DFT results

Compound  Symmetry  Case  Functional  Remark  Result  lab value
BiVO₄  I4̄m2  under 5 GPa pressure  PBE  -  density of states within about 0.2 eV of the Fermi level 0.078 states/eV per atom  -
ordered Ta₀.₅Nb₀.₅Te₂  P6̄m2  under 4 GPa pressure  rev-vdW-DF2  -  density of states within about 0.2 eV of the Fermi level 0.972 states/eV per atom  -
Hf₂Zr₂C₃N  R3m  -  LDA (VWN)  -  density of states within about 0.2 eV of the Fermi level 0.163 states/eV per atom  -
In₃Te₄  R3̄m  (0001) in-plane biaxial strain of +0.8%  r2SCAN+rVV10  -  density of states within about 0.2 eV of the Fermi level 0.209 states/eV per atom  -
Sr₂TiRuO₆  I4/m  +1% biaxial strain parallel to (100), zero out-of-plane strain  PBE+U  -  density of states within about 0.2 eV of the Fermi level 0.602 states/eV per atom  -
Ni₃ZnN  Pm3̄m  with the lattice vectors of Ni₃ZnC  LDA  -  density of states within about 0.2 eV of the Fermi level 0.618 states/eV per atom; largest spin moment on one atom 0.000 μB  -
MnFePtCo₅  Pmmm  -2% strain applied along the [010] axis  PBEsol  -  density of states within about 0.2 eV of the Fermi level 1.248 states/eV per atom; spin polarisation near the Fermi level -38.89 %; largest spin moment on one atom 2.937 μB  -
RhHgPb4  I422  +1.5% uniaxial strain along [100], other dimensions held  PBE  -  density of states within about 0.2 eV of the Fermi level 0.599 states/eV per atom; energy relative to the unstrained cell 1.169 meV/atom; uniaxial stress, positive in tension 1.031 GPa  -
zinc-blende Sn₀.₅Ge₀.₅  -  -  PBEsol  doubtful  density of states within about 0.2 eV of the Fermi level 0.062 states/eV per atom  -
SrZn₂N₂  P2/m  +1.6% strain along [100], no Poisson relaxation  optB88-vdW  -  density of states within about 0.2 eV of the Fermi level 0.215 states/eV per atom; energy relative to the unstrained cell 1.428 meV/atom; uniaxial stress, positive in tension 1.965 GPa  -
MoReS₃Te  P3m1  (0001) in-plane biaxial strain of -1%  PBE+D3(BJ)  -  density of states within about 0.2 eV of the Fermi level 0.317 states/eV per atom; energy relative to the unstrained cell 2.806 meV/atom; mean in-plane stress, positive in tension -2.493 GPa  -
VTi₃Si₂Ge₂  Pmmm  -  PBE  -  density of states within about 0.2 eV of the Fermi level 0.682 states/eV per atom  -
NbMo  Pm3̄m  -  optB88-vdW  -  density of states within about 0.2 eV of the Fermi level 0.605 states/eV per atom  -
rock-salt ZrN  Fm-3m  -  PBE  -  density of states within about 0.2 eV of the Fermi level 0.337 states/eV per atom; mean Fermi velocity 10.11 10⁵ m/s; shear modulus (Hill average) 147.8 GPa; Young's modulus (Hill average) 370.6 GPa; elastic constant C11 528.9 GPa; elastic constant C12 111.2 GPa  shear modulus = 157 GPa (cubic rocksalt), Young's modulus = 500 GPa (cubic), C11 = 471 GPa (295 K, neutron scattering), C12 = 88 GPa (rock salt)
BaCaNb₂O₆  P4/mmm  -  AM05  doubtful  density of states within about 0.2 eV of the Fermi level 0.242 states/eV per atom  -
RuPdZn₂  Pmm2  (010) in-plane biaxial strain of -0.5%  PBEsol  -  density of states within about 0.2 eV of the Fermi level 0.685 states/eV per atom; mean Fermi velocity 3.800 10⁵ m/s  -